hcp Pt (P63/mmc), +3% biaxial strain in the (0001) plane / MACE-MPA-0 (machine-learned potential) (remark: without LO-TO splitting) / ω_max(Γ) 152 cm^-1
AgCu2Sn (No. 166), under 4.5 GPa pressure / DFT-r2SCAN / near-Fermi-level density of states (DOS, window half-width ≈ 0.2 eV) 0.210 states/eV per atom
tungsten monocarbide (WC) (No. 186) / TPSS / near-Fermi-level density of states (DOS, window half-width ≈ 0.2 eV) 0.417 states/eV per atom
aluminium oxide (Al2O3) (No. 160), ε_biax = +1.5% in the (0001) plane / DFT (LDA) / computed bandgap energy 4.0 eV; vs observed: unstrained Al2O3 (sapphire, R-3c): band gap = 9.0 eV
CsCl-type TiRu / RPBE / volume per atom 15 Å^3/atom; vs observed: volume = 14.42 Å³/atom (diffraction)
InGaSc2N4 (No. 160) / DFT-PBE / volume per atom 14 Å^3/atom
CsRbPtCl6 (No. 216) / GW (G0W0@PBE) / computed minimum vertical band gap 4.262 eV
cubic CaVO3 (No. 221) / DFT-PBE / volume per atom 11 Å^3/atom
double perovskite barium nickel tungstate / MACE-MPA-0 (machine-learned potential) / volume per atom 14 Å^3/atom; vs observed: volume = 13.12 Å³/atom (diffraction)
BaLiAgGeSe4 (I-4) / WC / computed bandgap energy 0.6 eV
InGaPAs (No. 6) / DFT-r2SCAN / volume per atom 24 Å^3/atom
cubic lead zirconium oxide (No. 221), starting from the Pm-3m structure / SevenNet-0 (machine-learned potential) / volume per atom 15 Å^3/atom; vs observed: PbZrO3 (Pbam): volume = 14.25 Å³/atom (300 K, diffraction)
RuAgO3 (No. 227) / DFT (LDA) (remark: doubtful) / minimum first-shell distance around Ru 1.902 Å / longest center-to-vertex distance in the Ru coordination polyhedron 1.902 Å
PtPd2NiSi4 (No. 6), ε_[010] = +2%, uniaxial / DFT-PBE / near-Fermi-level density of states (DOS, window half-width ≈ 0.2 eV) 0.256 states/eV per atom
CsCl-type iron monoaluminide, ε_[001] = +1%, uniaxial / DFT-PBEsol / mass density 5.946 g/cm3 / average distance from each atom to its closest neighbor 2.468 Å / minimum first-shell distance around Al 2.468 Å / longest center-to-vertex distance in the Al coordination polyhedron 2.468 Å / average Poisson strain -0.329 %; vs observed: unstrained FeAl (Pm-3m): density = 5.6 g/cm³
CuPt-ordered GaAlAs2 (No. 160) / DFT-PBEsol / volume per atom 23 Å^3/atom
Ga4PAs3 (No. 38), ε_[100] = +3.6%, uniaxial / DFT-PBE (remark: doubtful: the gap is so narrow that the bands may be inverted) / harmonic mean of the directional hole effective masses 0.158 m0
Li2H2SbCl (Pm), at 2.5 GPa / PET-OMat-S (machine-learned potential) / volume per atom 16 Å^3/atom
GeSiN2O (No. 4), ε_biax = -1% in the (100) plane / DFT-PBE / energy relative to the unstrained structure 2.057 meV per atom / mean in-plane normal stress in the tension-positive convention -2.313 GPa
Tl2SiF6 (Fm-3m), -3% biaxial strain in the (111) plane / DFT-PBEsol / lowest q = 0 optical phonon frequency ν_opt (minus sign if imaginary) 42.64 cm^-1 / mean high-frequency relative permittivity 2.697 / long-wavelength index of refraction (isotropic average) 1.642 / birefringence (n_e − n_o) -0.005; vs observed: unstrained Tl2SiF6 (Fm-3m): refractive index = 1.546 (powder, at 589 nm, grain immersion in white light)
NaGdSSe (No. 160) / DFT-PBEsol / length of lattice vector a 4.054 Å / lattice parameter c 20.19 Å / mass density 5.049 g/cm3 / average distance from each atom to its closest neighbor 2.829 Å / minimum first-shell distance around Na 2.944 Å / longest center-to-vertex distance in the Na coordination polyhedron 2.980 Å
FeB-type YPt / DFT-r2SCAN / volume per atom 22 Å^3/atom
Mn4GaAlB4 (No. 65), ε_biax = +1% in the (010) plane / MACE-MPA-0 (machine-learned potential) / energy relative to the unstrained structure 2.077 meV per atom / mean in-plane normal stress in the tension-positive convention 3.590 GPa
GaAl2Sb3 (No. 119) / DFT-r2SCAN / polycrystalline transverse sound velocity 2.682 km/s / Debye temperature from elastic constants 287.4 K
CuBeAs (No. 194) / revPBE / ΔH_f 0.2 eV atom⁻¹
Al4HfTiO10 (Amm2), +1.2% biaxial strain in the (001) plane / DFT-r2SCAN / harmonic mean of the directional hole effective masses 1.118 m0
hexagonal lanthanum(III) oxide (No. 164), ε_biax = +3% in the (0001) plane / PET-OMat-S+D3(BJ) (machine-learned potential) (remark: without LO-TO splitting) / ω_max(Γ) 432 cm^-1; vs observed: unstrained La2O3 (P-3m1): highest zone-centre phonon = 408 cm⁻¹ (single crystal, Raman spectroscopy)
HfCl4 (P2/c), +0.75% biaxial strain in the (001) plane / PET-OMat-S+D3(BJ) (machine-learned potential) / volume per atom 28 Å^3/atom; vs observed: unstrained HfCl4 (P2/c): volume = 27.35 Å³/atom (diffraction)
copper silver sulfide (AgCuS) (No. 63), ε_biax = -1.5% in the (001) plane / revTPSS / computed bandgap energy 0.2 eV; vs observed: unstrained AgCuS (room-temperature orthorhombic (beta), Cmc21): band gap = 1.25 eV (powder, 300 K, diffuse reflectance)
RuRhAl2 (No. 6) / SevenNet-l3i5 (machine-learned potential) / volume per atom 13 Å^3/atom
LaLuO3 (P3m1) / HSEsol / computed minimum vertical band gap 5.804 eV; vs observed: LaLuO3 (perovskite, Pnma): optical gap = 5.6 eV
Pb2HfTiO6 (No. 25) / DFT-PBE / ΔH_f -2.5 eV atom⁻¹